compound  symmetry  case  theory  remark  magnetization M [μB/atom]  experimental value
Ce2CuRuSi2  P-4m2, No. 115  -  r2SCAN  -  0.5  -
CoRu5Sn6  C2/m  -  AM05  -  0.2  -
CoNi12Ag3  P4/mmm, No. 123  -  HSE06  doubtful: the cell isn't fully relaxed  0.7  -
HfVSe2Te2  P-3m1, No. 164  -  rev-vdW-DF2  -  0.2  -
Cs3MoO8  I-42m, No. 121  -  BLYP  -  0.1  -
Fe3Ni7  C2/m, No. 12  -  r2SCAN  -  1.4  Fe0.3Ni0.7 (alloy, Fm-3m): saturation moment per atom = 1.26 μB (magnetisation)
Mn2VS4  C2/m, No. 12  -  HSE06  -  1.3  -
ZrPt5Co2  I4/mmm, No. 139  AFM stacking of FM (110) layers  r2SCAN  -  0.0  -
HfCoCu4  F-43m, No. 216  -  PBEsol  -  0.1  -
Hf2Ir2CoNiAl2  P-4m2, No. 115  +1% strain applied along the [100] axis  r2SCAN  -  0.2  -
CoNiPd2  P-6m2, No. 187  -  r²SCAN+rVV10  -  0.8  -
MnFe3Co3Pt  Pmm2, No. 25  under biaxial strain of +1.6% in the (010) plane  BEEF-vdW  -  2.1  -
SnReS2Se2  C2/m  -  mBEEF  -  0.4  -
MgCrCl6  R-3, No. 148  -  PBEsol  -  0.2  -
VPdSi  Pnma  -  PBEsol+SOC  -  0.2  -
In2VF6  C2/m, No. 12  FM spin arrangement  r2SCAN  -  0.1  -
Zr6TiV3Ag2  I4mm  -  r2SCAN  doubtful  0.4  -
CeCu2Sn2  I4/mmm  -  LDA  -  0.1  -
V5MnFe4  P4/mmm, No. 123  under biaxial strain of -1.5% in the (001) plane  PBEsol  -  0.3  -
LiCrTe2  P-3m1, No. 164  collinear up-up-down state  r²SCAN+SOC  -  0.2  -
HgMn6S7  I-4m2, No. 119  -  MS1  -  2.1  -
RuCoCuAl  P4mm, No. 99  applied [001]–[110] shear of +3%  r2SCAN  -  0.5  -
iron monoselenide (FeSe)  P63/mmc, No. 194  -  PBEsol  -  1.0  -
MnAlBSnO6  R3, No. 146  -  PBEsol  -  0.5  -